Calculated properties

- tetragonal WMn4SiB2 (I4/mcm): r²SCAN (remark: the magnetic order is undecided) magnetic moment 0.00 μB per atom
- Pr2Zn17 (R-3m): GGA-PBE formation energy -0.26 eV atom⁻¹
- monoclinic Cu5Mn4F18 (C2): r²SCAN formation energy -2.30 eV atom⁻¹
- RbSr2Cl5 (I4/mcm): r2SCAN+rVV10 atomic volume 27.8 Å3/atom
- monoclinic Rb2CuSb (C2/m): HSEsol theoretical bandgap 1.46 eV
- rhombohedral Mg2Ni3GaO8 (R3m): r²SCAN formation energy -1.80 eV atom⁻¹
- monoclinic Sr2NiH4 (C2/m): r²SCAN theoretical bandgap 1.22 eV
- hexagonal LiBeGe (P-6m2): r²SCAN theoretical bandgap 0.00 eV
- tetragonal MgMn2Co (P4/mmm): GGA-PBE ρ 5.94 g cm⁻³, decomposition energy ΔEd (compound minus competing phases) 278 meV per atom, cohesive energy Ec 3.33 eV atom⁻¹, DOS at the Fermi level 0.60 per eV per atom
- tetragonal YScH4 (P4/mmm): GGA-PBE atomic volume 10.4 Å3/atom
- rhombohedral BiSF (R3m): HSE06+D3 theoretical bandgap 2.19 eV
- orthorhombic Na2MnO2 (Cccm): r²SCAN ρ 3.28 g cm⁻³, decomposition energy ΔEd (compound minus competing phases) 116 meV per atom, cohesive energy Ec 3.80 eV atom⁻¹
- tetragonal Cs3TaO4 (I-42m): r²SCAN formation energy -2.39 eV atom⁻¹
- trigonal K3OsNb2O9 (P-3m1): r²SCAN maximum local moment m_max 1.16 Bohr magnetons, spontaneous magnetization 0.00 T
- KMnF4 (P-1): r2SCAN+U+rVV10 (remark: the magnetic order is undecided) maximum local moment m_max 3.24 Bohr magnetons, spontaneous magnetization 0.58 T, energy of the lowest non-ferromagnetic order relative to the ferromagnetic state 0.0 meV per magnetic atom; vs experiment: KMnF4 (P21/c): ordered moment = 2.83 μB (for Mn, 1.5 K, neutron powder diffraction)
- Ca2Fe2RuO8 (C2): r²SCAN ρ 4.40 g cm⁻³, cohesive energy Ec 5.28 eV atom⁻¹